In the lab, BaO11Ti5 (P21/c) shows a volume of 11.77 Å³/atom (diffraction). We ran HSE06+D3 on BaO11Ti5 in P21/c and found that its volume is 11.5 A^3/atom.